DFT results

## CrSI (space group Pmmn)
r2SCAN meta-GGA results
calculated band gap: 0.80 eV

## hexagonal CaCd4O5 (space group P-6m2)
HSE06 hybrid DFT results
calculated band gap: 1.28 eV

## tetragonal Ni2Pt (space group I41/amd)
r2SCAN meta-GGA results
calculated band gap: 0.00 eV

## monoclinic Ca8Zn7SnO16 (space group Cm)
DD-r²SCANH with spin-orbit coupling results
calculated band gap: 2.94 eV

## orthorhombic Y2Te5 (space group Cmcm)
r2SCAN meta-GGA results
calculated band gap: 0.00 eV

## CuSbS3 (space group R-3)
DD-RSH-CAM with spin-orbit coupling results
calculated band gap: 1.10 eV

## ZrSi2-type LuGe2
r2SCAN meta-GGA results
calculated band gap: 0.00 eV
measured: band gap 0 eV (ZrSi2 type, a metal, no gap)

## monoclinic Ca7Sc16TiSe32 (space group C2/m)
HSEsol results
calculated band gap: 1.00 eV

## tetragonal AgZnGaTe3 (space group P-4)
r²SCAN+rVV10 results
calculated band gap: 0.72 eV

## rhombohedral Sc24In7GaS48 (space group R3)
r²SCANh results
calculated band gap: 2.27 eV

## 211 MAX phase Hf2AlC
DFT (PBEsol) results
calculated band gap: 0.00 eV

## tetragonal ordered Ge0.75Si0.25 (space group P-4m2)
HSE06 hybrid DFT results
calculated band gap: 0.91 eV

## orthorhombic elemental iodine
HSE06 hybrid DFT results
calculated band gap: 1.67 eV
measured: band gap 1.3 eV

## TlYTe4 (space group P4/nbm)
HSE06 hybrid DFT results
calculated band gap: 0.54 eV

## Mg3ZnS4 (space group P-43m)
HSE06 hybrid DFT results
calculated band gap: 4.14 eV

## tetragonal MgSb2O6 (magnesium antimonate) (space group P42/mnm)
HSE06 hybrid DFT results
calculated band gap: 3.27 eV
measured: optical gap 4.3 eV (powder, optical)

## tetragonal Tl24Hg7BeBr40 (space group I-4m2)
HSEsol results
calculated band gap: 2.75 eV

## cubic ordered Mg0.25Zn0.75S (space group P-43m)
r²SCAN+rVV10 results
calculated band gap: 2.94 eV
measured: Mg0.25Zn0.75S (alloy, P63mc): band gap 3.95 eV (film, 300 K, optical transmission)

## CsThSe2 (space group P63/mmc)
HSE06 hybrid DFT results
calculated band gap: 0.00 eV

## tetradymite (Bi2Te2S) (space group R-3m)
HSE06 hybrid DFT results
calculated band gap: 0.63 eV
measured: band gap 0.22 eV (polycrystal, from the Seebeck coefficient against temperature)

## Mg8Cd15ZnS24 (space group P1)
r²SCANh results
calculated band gap: 3.05 eV

## orthorhombic ordered ZnTe0.25Se0.75 (space group Pmm2)
HSE06 with spin-orbit coupling results
calculated band gap: 1.89 eV

## rhombohedral Pb4Hf3TeO13 (space group R3m)
DD-r²SCANH with spin-orbit coupling results
calculated band gap: 2.95 eV

## rhombohedral Li2HfWO6 (space group R3)
HSE06 hybrid DFT results
calculated band gap: 4.74 eV